DFT (PBEsol) predicts that a sheet of PbCl2 has a lowest optical phonon at the zone centre (negative if imaginary) of 83.25 cm⁻¹.
revPBE gives Be3VO4 (Pm-3m) a volume of 7.7 Å³/atom.
DFT (PBEsol) gives Cl7Ga4 (R-3m, #166) (pressurized to 4 GPa) a hole mass (harmonic mean over directions) of 1.644 m_e.
DFT-LDA predicts that MoS2Se2W (P3m1, #156) (ε_biax = +3% in the (0001) plane) has a calculated band gap of 0.46 eV. In the lab, MoS2Se2W (alloy, P63/mmc) shows an optical gap of 1.74 eV (nanostructure, UV-Vis absorbance).
r2SCAN meta-GGA predicts that CN3Ti4 (Pm-3m, #221) (pressurized to 5 GPa) (remark: without LO-TO splitting) has a top optical phonon of 633 cm-1.
DFT (PBE) predicts that NiZnSn2 (P-3m1) has a volume of 19.7 Å³/atom.
DFT (PBEsol) gives Cl4PdPt (Pc, #7) (remark: doubtful) a hole mass (harmonic mean over directions) of 3.532 m_e.
DFT (PBEsol) predicts that Ba4HfO6 (R-3c, #167) (uniaxially strained by +1.5% along [0001]) has a volume of 18.1 Å³/atom.
TPSS predicts that Hf3N6Nb2Si (P-3m1, #164) has a density of states within about 0.4 eV of the Fermi level of 0.351 states/eV per atom.
r2SCAN meta-GGA gives CuPt-ordered AsIn2P (ε_biax = +2% in the (0001) plane) a calculated smallest direct gap of 0.370 eV.
DFT (PBE) predicts that Ag2NbO6Ta (P4/m, #83) has a lowest optical phonon at the zone centre (negative if imaginary) of -165.0 cm⁻¹.
DFT (PBEsol) predicts that AuPtAl4 (Cccm) has a density of 8.354 g/cm³, a mean distance to the nearest neighbour of 2.638 Å, a lattice constant a of 5.240 Å, a lattice constant b of 8.710 Å, a lattice constant c of 8.710 Å and a mean distance from the Pt site to its 10 nearest neighbours of 2.642 Å.
DFT (PBE) predicts that GaInP2 (P3m1, #156) has a mean electron mass of 0.07 m_e. Experimentally, GaInP2 (alloy, F-43m) has an electron mass of 0.092 m_e (film, optically detected cyclotron resonance).
HSE06@PBE gives 1T-hafnium disulphide (P-3m1, #164) (ε_biax = -3% in the (0001) plane) a calculated smallest direct gap of 2.476 eV.
MACE-MPA-0 (machine-learned potential) gives Al3Ir2Ti (P-3m1, #164) (remark: without LO-TO splitting) a top optical phonon of 294 cm-1.
rev-vdW-DF2 gives GeO2Pb (Cm, #8) a mean distance from the Pb site to its 3 nearest neighbours of 2.365 Å.